Calculated properties

WC gives B4N3P in P-6m2, No. 187 a calculated direct band gap of 0.276 eV.

PBE+SOC predicts that a 2D form of SiS2 (keeping the GeS2 lattice) has a calculated direct band gap of 2.140 eV.

r2SCAN predicts that delafossite AuAlO2 in R-3m, No. 166 (remark: doubtful: the gap is so narrow that the bands may be crossed or inverted) has a calculated direct band gap of 1.016 eV.

HSE06 gives MoSi2 in P6_222, No. 180 (keeping the CrSi2 lattice) a calculated direct band gap of 1.267 eV.

PBE0@PBE gives In2GaN3 in P3m1, No. 156 (shear strain of +3% between the [1-100] and [0001] directions) a calculated direct band gap of 1.708 eV.

HSE06 predicts that Y3Sc4InN8 in Pm, No. 6 has a calculated direct band gap of 1.502 eV.

HSE06 gives BiSb3Se3Te3 in R3m, No. 160 (+1.6% (001) biaxial strain) (remark: doubtful: the step to a band edge, which was taken from another method's bands, may not hold here) a calculated direct band gap of 0.214 eV.

HSE06@PBE gives tetragonal SrHfO3 a calculated direct band gap of 6.005 eV. As measured, SrHfO3 (Pnma) has a band gap of 6.1 eV (film, spectroscopic ellipsometry).

PBEsol gives K2CuAs in Cmcm (at 3 GPa) a calculated direct band gap of 1.126 eV.

PBEsol predicts that a 2D form of HfSeTe (+4.8% in-plane biaxial strain) has a calculated direct band gap of 0.797 eV.

GW (G₀W₀@PBE) predicts that zinc blende Si0.5Ge0.5 has a calculated direct band gap of 2.471 eV.

GLLB-SC predicts that ordered Ge1.5Si1.5N4 in P-6, No. 174 (uniaxial [0001] strain of +0.5%) has a calculated direct band gap of 5.106 eV.